Simulation summary

Formula	Symmetry	System	Functional	Result	experimental value
IrLuSi3	I4mm, no. 107	-	PET-OMat-S (machine-learned potential)	cell volume per atom 16.8 A^3/atom	-
AsIn4NP2	Pm, no. 6	-1% biaxial strain parallel to (100)	PET-OMat-S (machine-learned potential)	cell volume per atom 23.8 A^3/atom	-
zircon-type yttrium orthovanadate	-	+2% biaxial strain parallel to (100)	r2SCAN	cell volume per atom 13.7 A^3/atom	unstrained YVO4 (I41/amd): volume = 13.28 Å³/atom (diffraction)
C2N4O4S3	C2/c, no. 15	-	revPBE0	theoretical minimum vertical band gap 3.382 eV	-